GaAlN₂ (space group No. 8) was studied in AM05, where its harmonic mean of the directional hole effective masses equals 0.594 m0. Within GFN1-xTB (tight binding), Ag₇Cu (space group No. 139) (remark: without LO-TO splitting) is found to have a maximum zone-center phonon frequency (no LO-TO splitting) of 166 cm⁻¹. Within DFT (r2SCAN), In2GaP2As (space group Immm) (at 10 GPa) is found to have a first-shell In bond distance (max.) of 2.728 Å and a relative change in volume ΔV/V0 of -9.176 %. LaW₂SiGeC (space group No. 99) was studied in HISS, where its volume equals 16 Å³/atom. Mg₂Zn₄Se₅Te (space group No. 8) ((100) in-plane biaxial strain of -1%) was studied in evGW@r2SCAN, where its theoretical VBM–CBM gap equals 2.8 eV. Within SG4, CdBiAsO₅ (space group No. 2) (+3% biaxial (001) strain at constant perpendicular cell length) is found to have a theoretical direct gap Eg,dir of 3.262 eV. Within DFT (r2SCAN), GaIn₃N₃As (space group No. 156) is found to have a lattice parameter along the a axis of 3.606 Å, a lattice constant c of 12.18 Å, a volumetric mass density of 6.430 g/cc and an average nearest-neighbor distance of 2.151 Å. Within revTPSS, CoCu₃C₆N₆ (space group No. 162) (remark: doubtful: it includes the strain energy of another functional's geometry) is found to have a formation energy per atom of 0.4 eV/atom. Within DFT (PBEsol), Na2ThSb2 (space group P-3m1) is found to have a theoretical direct gap Eg,dir of 1.121 eV. Within DFT (PBEsol), La₄CuAg₂In (space group No. 166) is found to have a volume of 26 Å³/atom. Within PET-OMat-S (machine-learned potential), Ba₂Au₆SiGe (space group No. 99) (at 6 GPa) is found to have a volume of 22 Å³/atom. Within DFT (PBEsol), Hg₂ZnSb₂ (space group No. 156) (+1% biaxial (0001) strain at constant perpendicular cell length) is found to have a DOS near EF (about ±0.2 eV) of 0.401 states/eV per atom, an elastic strain energy of 1.731 meV per atom and a mean biaxial stress (tension positive) of 1.145 GPa. B2 USb was studied in DFT (PBEsol), where its incompressibility equals 94 GPa. In experiments on it, the bulk modulus is 84 GPa (8-coordinate, high-pressure phase). Ta2Te3 (space group C2/m) (+0.5% biaxial strain in the (001) plane) was studied in r2SCAN+D3(BJ), where its lattice parameter along the a axis equals 14.67 Å, its unit cell dimension b equals 3.534 Å, its lattice constant c equals 12.25 Å, its volumetric mass density equals 9.321 g/cc, its average nearest-neighbor distance equals 2.800 Å and its smallest first-neighbour distance of tellurium equals 2.773 Å. Measurements on Ta2Te3 (C2/m) find b = 3.5, c = 12.237 Å (powder, Guinier X-ray diffraction, on the paper's own axes). Within r2SCAN+rVV10, C₆N₆O₃ (space group No. 4) ((001) in-plane biaxial strain of +1.5%) (remark: doubtful: the cell may not be fully relaxed) is found to have a conduction-band effective mass of 2.54 m0. Within DFT (PBEsol), Zn6N (space group P-31m) is found to have a volumetric mass density of 7.053 g/cc, an average nearest-neighbor distance of 2.085 Å, a lattice parameter along the a axis of 5.068 Å, a lattice constant c of 4.301 Å and a mean first-shell distance ⟨R⟩ for the Zn site of 2.085 Å. Within DFT (r2SCAN), CaRuPb₂O₆ (space group No. 146) (R3-ordered, unlike-pair fraction 43%) is found to have a volume of 14 Å³/atom. IrHgS₄ (space group No. 10) was studied in DFT (r2SCAN), where its DOS near EF (about ±0.2 eV) equals 0.450 states/eV per atom. Ag3PO4 (space group P-43m) was studied in DFT (r2SCAN), where its lattice parameter along the a axis equals 4.850 Å, its volumetric mass density equals 6.091 g/cc and its average nearest-neighbor distance equals 1.844 Å. Measurements on Ag3PO4 (P-43n) find a density of 6.37 g/cm³. Within DFT (r2SCAN), Mg₄Pt₂GaGe (space group No. 187) is found to have a formation energy per atom of -0.7 eV/atom. Within DFT (PBEsol), WCr2PtC (space group P4/mmm) (+0.5% biaxial strain in the (001) plane) is found to have a DOS near EF (about ±0.4 eV) of 0.919 states/eV per atom, a highest spin magnetic moment among all atomic sites of 0.754 μ_B, an elastic strain energy of 1.194 meV per atom and a mean biaxial stress (tension positive) of 3.051 GPa. C8H9N3O2S2 (space group P-1) was studied in BEEF-vdW, where its volume equals 11 Å³/atom. When it is measured, the volume is 10.53 Å³/atom (293 K, diffraction). Within hybrid DFT (HSE06), UCdO₄ (space group No. 166) ((0001) in-plane biaxial strain of +4.5%) is found to have a theoretical VBM–CBM gap of 3.5 eV. Within DFT (PBEsol), Cd2MgSe2Te (space group P3m1) is found to have a conduction-band effective mass of 0.08 m0.